Computed values

AsSeCl (P3m1); HSE06+D3; unit cell dimension a: 3.696 Å; c-axis length: 6.154 Å; ρ: 4.318 g/cm3; mean distance to the closest neighbouring atom: 2.612 Å; shortest Se–X distance (X in the first shell): 2.571 Å; longest Se bond length in the first coordination shell: 2.571 Å
CdBe2S2Se (Imm2), +1.6% uniaxial strain along [100]; r2SCAN meta-GGA; unit cell dimension a: 3.708 Å; lattice constant b: 11.30 Å; c-axis length: 5.287 Å; ρ: 4.099 g/cm3; mean distance to the closest neighbouring atom: 2.199 Å; shortest Se–X distance (X in the first shell): 2.241 Å
GaCoFeHf (F-43m); r2SCAN meta-GGA; unit cell dimension a: 5.958 Å; ρ: 11.40 g/cm3; mean distance to the closest neighbouring atom: 2.580 Å
ordered CaAs₀.₂₅P₂.₇₅ (P1); r2SCAN meta-GGA; unit cell dimension a: 5.879 Å; lattice constant b: 7.813 Å; c-axis length: 8.343 Å; ρ: 2.663 g/cm3; mean distance to the closest neighbouring atom: 2.383 Å; shortest Ca–X distance (X in the first shell): 2.911 Å
ordered Ga₀.₇₅Al₀.₂₅P₀.₂₅As₀.₇₅ (P3m1), +2% (0001) biaxial strain; HSE06 hybrid DFT; unit cell dimension a: 4.048 Å; c-axis length: 12.98 Å; ρ: 4.435 g/cm3; mean distance to the closest neighbouring atom: 2.447 Å; shortest Al–X distance (X in the first shell): 2.470 Å; longest Al bond length in the first coordination shell: 2.471 Å
Mo₃Nb₂ (R-3m), at a pressure of 4 GPa; r2SCAN meta-GGA; unit cell dimension a: 4.502 Å; c-axis length: 13.87 Å; ρ: 9.695 g/cm3; mean distance to the closest neighbouring atom: 2.733 Å; shortest Mo–X distance (X in the first shell): 2.722 Å; longest Mo bond length in the first coordination shell: 2.794 Å
CoIrRuNb (Pmmm), at a pressure of 6 GPa; r2SCAN meta-GGA; unit cell dimension a: 3.740 Å; lattice constant b: 3.766 Å; c-axis length: 3.830 Å; ρ: 13.70 g/cm3; mean distance to the closest neighbouring atom: 2.654 Å; shortest Ru–X distance (X in the first shell): 2.654 Å
BaAgI2Br (C2); r2SCAN meta-GGA; unit cell dimension a: 14.93 Å; lattice constant b: 10.81 Å; c-axis length: 4.883 Å; ρ: 4.882 g/cm3; mean distance to the closest neighbouring atom: 2.888 Å; conventional unit cell angle β: 90.61 deg
Co₃FeCa₂Si₂P₂ (C2), -2.4% (001) biaxial strain; r2SCAN meta-GGA; unit cell dimension a: 5.266 Å; lattice constant b: 9.562 Å; c-axis length: 5.454 Å; ρ: 5.212 g/cm3; mean distance to the closest neighbouring atom: 2.337 Å; shortest Fe–X distance (X in the first shell): 2.175 Å
GaCo₄Lu (F-43m); r2SCAN meta-GGA; unit cell dimension a: 6.871 Å; ρ: 9.836 g/cm3; mean distance to the closest neighbouring atom: 2.568 Å
PtHf₂S₆ (P-3m1), -2% axial strain in the [11-20] direction; HSE06+D3; unit cell dimension a: 3.574 Å; c-axis length: 17.39 Å; ρ: 6.506 g/cm3; mean distance to the closest neighbouring atom: 2.466 Å; shortest S–X distance (X in the first shell): 2.372 Å; longest S bond length in the first coordination shell: 2.530 Å
SiP (R3m), at a pressure of 4 GPa; r²SCAN+D3(BJ); unit cell dimension a: 3.465 Å; c-axis length: 21.41 Å; ρ: 2.644 g/cm3; mean distance to the closest neighbouring atom: 2.233 Å; shortest P–X distance (X in the first shell): 2.232 Å; longest P bond length in the first coordination shell: 2.234 Å; vs lab value: SiP (Cmc21) at ambient pressure: density = 2.4 g/cm³ (powder)
ordered Mg₀.₂₅Zn₀.₇₅O (I-42m); r2SCAN meta-GGA; unit cell dimension a: 4.561 Å; c-axis length: 9.106 Å; ρ: 4.986 g/cm3; mean distance to the closest neighbouring atom: 1.967 Å; shortest Mg–X distance (X in the first shell): 1.960 Å; longest Mg bond length in the first coordination shell: 1.960 Å
BiYO₂I₂ (P4mm), +1% (001) biaxial strain; r²SCAN+D3(BJ); unit cell dimension a: 3.994 Å; c-axis length: 9.173 Å; ρ: 6.625 g/cm3; mean distance to the closest neighbouring atom: 2.647 Å; shortest O–X distance (X in the first shell): 2.262 Å; longest O bond length in the first coordination shell: 2.335 Å
Sc₃CdN (Pm-3m); r2SCAN meta-GGA; unit cell dimension a: 4.455 Å; ρ: 4.909 g/cm3; mean distance to the closest neighbouring atom: 2.412 Å
ordered TaAs₀.₄P₀.₆ (P-6m2); r2SCAN meta-GGA; unit cell dimension a: 3.351 Å; c-axis length: 16.86 Å; ρ: 11.62 g/cm3; mean distance to the closest neighbouring atom: 2.547 Å
Ba2Sc2O5 (P4/mmm); HSE06 hybrid DFT; unit cell dimension a: 4.132 Å; c-axis length: 8.231 Å; ρ: 5.253 g/cm3; mean distance to the closest neighbouring atom: 2.215 Å; shortest Ba–X distance (X in the first shell): 2.751 Å; longest Ba bond length in the first coordination shell: 3.091 Å
ordered ZnS₀.₅Se₀.₂₅Te₀.₂₅ (Pm), +0.8% axial strain in the [100] direction; r2SCAN meta-GGA; unit cell dimension a: 6.590 Å; lattice constant b: 3.981 Å; c-axis length: 6.879 Å; ρ: 4.898 g/cm3; mean distance to the closest neighbouring atom: 2.395 Å; shortest Te–X distance (X in the first shell): 2.579 Å
BiTeCl (P6₃mc); rev-vdW-DF2; unit cell dimension a: 4.266 Å; c-axis length: 12.56 Å; ρ: 6.239 g/cm3; mean distance to the closest neighbouring atom: 3.004 Å; vs lab value: a = 4.245, c = 12.399 Å (hexagonal layered low-pressure phase, single crystal, single-crystal XRD)
Cu₃AsSe₄ (I-42m), +0.8% axial strain in the [001] direction; r2SCAN meta-GGA; unit cell dimension a: 5.549 Å; c-axis length: 11.14 Å; ρ: 5.628 g/cm3; mean distance to the closest neighbouring atom: 2.394 Å; shortest Cu–X distance (X in the first shell): 2.382 Å; longest Cu bond length in the first coordination shell: 2.404 Å; vs lab value: unstrained Cu3AsSe4 (I-42m): a = 5.57, c = 10.957 Å (298 K), density = 5.61 g/cm³
TaHf₃O (Pm-3m); r2SCAN meta-GGA; unit cell dimension a: 4.436 Å; ρ: 13.94 g/cm3; mean distance to the closest neighbouring atom: 2.402 Å; shortest Hf–X distance (X in the first shell): 2.218 Å; longest Hf bond length in the first coordination shell: 2.218 Å
ordered BeZn₀.₅Cd₀.₅Se₂ (Pc); HSE06 hybrid DFT; unit cell dimension a: 6.403 Å; lattice constant b: 6.696 Å; c-axis length: 10.12 Å; ρ: 5.055 g/cm3; mean distance to the closest neighbouring atom: 2.313 Å; conventional unit cell angle β: 129.2 deg
Zn₂RbBO₃Cl₂ (R32); r2SCAN meta-GGA; unit cell dimension a: 4.972 Å; c-axis length: 27.38 Å; ρ: 2.940 g/cm3; mean distance to the closest neighbouring atom: 1.910 Å; shortest O–X distance (X in the first shell): 1.374 Å; longest O bond length in the first coordination shell: 1.374 Å; vs lab value: a = 4.961, c = 27.221 Å (single crystal, 293 K, single-crystal X-ray diffraction)
TiSi3C4 (R3m); r2SCAN meta-GGA; unit cell dimension a: 3.128 Å; c-axis length: 31.18 Å; ρ: 3.397 g/cm3; mean distance to the closest neighbouring atom: 1.904 Å; shortest Ti–X distance (X in the first shell): 1.982 Å; longest Ti bond length in the first coordination shell: 2.080 Å